DFT results

formula; space group; case; theory; result; observed
PtTa2Te5Se; Cm; -; r2SCAN+rVV10; density of states N(E) averaged over approximately EF ± 0.2 eV 0.214 states/eV per atom; -
CsPbBr3; P4/mbm; -3% uniaxial strain along [100]; optB88-vdW; calculated Eg (direct) 1.860 eV; -
B6P3AsSb2; P3m1; -; PET-MAD-S 1.6 (machine-learned potential); "elastic tensor component C44 102.7 GPa; polycrystalline Poisson's ratio ν (Hill average) 0.176; empirical-model Hv 17.52 GPa; isotropic aggregate VP 7.938 km s⁻¹; S-wave velocity of the polycrystalline material 4.978 km s⁻¹; θD^el 675.9 K"; -
HfZrVS6; Cm; spins alternating (010) planes; r2SCAN+D3(BJ); "largest single-site spin moment (m_max) 1.080 μ_B; total energy referenced to the ferromagnetically initialised calculation 2.08 meV per V atom"; -
Ca3Ni8In; R3m; at a pressure of 10 GPa; DFT (r2SCAN); calculated VBM–CBM gap 0.00 eV; -
Ti3VSe3Te5; P3m1; -; r2SCAN+rVV10; "density of states N(E) averaged over approximately EF ± 0.4 eV 0.431 states/eV per atom; spin polarization around the Fermi energy 14.52 %; largest single-site spin moment (m_max) 1.315 μ_B"; -
CsRb4CuSb2; R-3m; shear strain of +1.5% between the [0001] and [1-100] directions; DFT (PBEsol); "E_strained − E_unstrained 0.053 meV/atom; shear stress τ 0.028 GPa"; -
NpSb; Fm-3m; -; HSE12s; volume per atom 30.0 Å3/atom; volume 30.58 Å³/atom (diffraction)